rSCAN run on CoSb2-type rhodium diphosphide, (100)-oriented surface, thickness t = 15.8 Å (remark: doubtful: the gap is so narrow that the bands may be crossed or inverted) finished: calculated band gap = 0.13 eV; vs expt.: bulk RhP2 (P21/c): optical gap = 1.0 eV (powder, 298 K, approximate, diffuse reflectance)
hybrid DFT (HSE06) run on MgBa₂SeO₆ (Fm3̄m) finished: lattice constant a = 7.943 Å, density = 6.281 g/cm³, mean distance to the nearest neighbour = 2.048 Å, shortest distance between two atoms = 1.814 Å
PET-MAD-S 1.6 (machine-learned potential) run on elemental silver (Ag) (Fm3̄m), (311)-oriented surface, thickness t = 9.8 Å finished: surface energy = 1.10 J/m2; vs expt.: Ag (Fm-3m): mean surface energy = 1.14 J/m²
r2SCAN+D3(BJ)-ATM run on tribarium silicate (Ba₃SiO₅) (I4/mcm), scandium substitutional on barium (Sc_Ba) (10-fold site), site fraction 1/12 finished: net spin moment of the cell = 1 μB, largest spin moment on one atom = 0.074 μB
DFT-LDA run on SrGaAlSe4 (P4/nbm) finished: mean electronic relative permittivity = 6.173, long-wavelength refractive index (mean over directions) = 2.485
hybrid DFT (HSE06) run on BiSb₃Te₆, film with its surfaces parallel to the (010) planes, ~8 Å thick, indexed on the ordered crystal's axes finished: electron affinity = 4.15 eV
r2SCAN+D3(BJ) run on TaTi2SiC4 (P3m1) finished: energy of formation = -0.23 eV/atom
WC run on MgLiCl₂Br (P2₁/m), (010)-oriented surface, thickness t = 7.5 Å finished: electron affinity = 2.17 eV
DFT (r2SCAN) run on alpha-PbO2-type SnO2 (Pbcn) finished: volume = 11.9 Å³/atom; vs expt.: SnO2 (P42/mnm): volume = 11.91 Å³/atom (diffraction)
r2SCAN+rVV10 run on YAuO (P4/nmm), (100) surface, 5.7 Å film finished: calculated smallest direct gap = 0.823 eV
hybrid DFT (HSE06) run on AgSrBa₂ (Pnma), (100)-oriented surface, thickness t = 4.2 Å finished: calculated band gap = 0.00 eV
mTASK run on ZrMgN₂ (I4₁/amd), (110)-oriented surface, thickness t = 4.7 Å finished: ionization energy = 2.78 eV
DFT (r2SCAN) run on CsCl-type iron monosilicide, zinc substitutional on silicon (Zn_Si), site fraction 1/16 finished: lattice constant a = 2.731 Å, mean distance from the doped site to its 8 nearest neighbours = 2.425 Å, change in volume per atom = 0.416 %
hybrid DFT (HSE06) run on Ni₃Zr₅ (P4̄m2) (remark: doubtful: it includes the strain energy of another functional's geometry) finished: energy of formation = -0.05 eV/atom
hybrid DFT (HSE06) run on thallium chloroplatinate (Tl₂PtCl₆) (Fm3̄m), (111)-oriented surface, thickness t = 16.8 Å finished: calculated band gap = 3.08 eV
MS1 run on YScCSe (P63mc), neutral Y interstitial, 32-atom cell, from the pure elements (remark: doubtful: it includes the strain energy of another functional's geometry) finished: defect formation energy = 5.67 eV
DFT (r2SCAN) run on CuPd₂CoO (P4/mmm) finished: calculated band gap = 0.00 eV
HISS run on NbK₂FrO₄ (I4̄2m), (100)-oriented surface, thickness t = 16.2 Å finished: electron affinity = 1.87 eV
hybrid DFT (HSE06) run on Al₄AgLaGe₂ (R3̄m), (101̄0)-oriented surface, thickness t = 3.7 Å (remark: doubtful: it includes the strain energy of another functional's geometry) finished: surface energy = 1.16 J/m2
HISS run on Al₃Sc₄N₇ (Cm), neutral aluminum-site vacancy (V_Al) (site 1 of 3), simulation box of 42 atoms (remark: doubtful: the moment doesn't fit the electron count, so bands are partly filled on this k-mesh) finished: calculated widest gap near the Fermi level = 1.166 eV, calculated gap between filled and empty levels = 0.000 eV, net spin moment of the cell = 2 μB, largest spin moment on one atom = 0.593 μB
DFT (r2SCAN) run on BiAgSr (F4̄3m) finished: volume = 30.6 Å³/atom; vs expt.: BiAgSr (P63/mmc): volume = 29.10 Å³/atom (diffraction)
DFT (PBEsol) run on Al₅Sc₃Y₁₆O₃₆ (P1) finished: mean electronic relative permittivity = 3.892, long-wavelength refractive index (mean over directions) = 1.973
DFT (PBEsol) run on MgZr3Rh4 (R-3m), (11-20) surface, 6.8 Å film finished: surface energy = 1.68 J/m2
MACE-MPA-0 (machine-learned potential) run on LuAP (LuAlO₃) (Imma), neutral lutetium-site vacancy (V_Lu), 40-atom supercell, referenced to the pure elements finished: defect formation energy = 11.46 eV
HSEsol run on MgZr2Sn (I4/mmm), neutral Mg-on-Sn antisite, 36-atom cell finished: density of states within about 0.4 eV of the Fermi level = 0.579 states/eV per atom
hybrid DFT (HSE06) run on uranium oxytelluride (UOTe) (P4/nmm), chlorine substitutional on oxygen (Cl_O), site fraction 1/8 (remark: doubtful) finished: density of states within about 0.4 eV of the Fermi level = 0.121 states/eV per atom, spin polarisation near the Fermi level = 92.29 %
GAM run on Zn₂CuIrBa₄ (P6̄m2), (112̄0)-oriented surface, thickness t = 11.1 Å finished: work function = 2.57 eV
hybrid DFT (HSE06) run on AgZn (Fd3̄m) finished: volume = 16.3 Å³/atom; vs expt.: AgZn (Pm-3m): volume = 15.72 Å³/atom (diffraction)
v2-sregTM run on Cr₈Mo (I4/mmm), (101)-oriented surface, thickness t = 5.4 Å finished: work function = 4.22 eV
LAK run on Pd₆NbSc (P4/mmm), neutral niobium antisite on the scandium site (Nb_Sc), 32-atom supercell, referenced to the pure elements (remark: doubtful: it includes the strain energy of another functional's geometry) finished: defect formation energy = 2.84 eV
MVS run on Ag₃ZrS₄ (P4̄3m), neutral silver antisite on the zirconium site (Ag_Zr), simulation box of 32 atoms (remark: doubtful: the average over energy may be far from the value at the Fermi level itself, and can even change the other way) finished: density of states within about 0.4 eV of the Fermi level = 0.694 states/eV per atom
hybrid DFT (HSE06) run on ZrRa₂O₄ (I4/mmm) finished: energy of formation = -3.07 eV/atom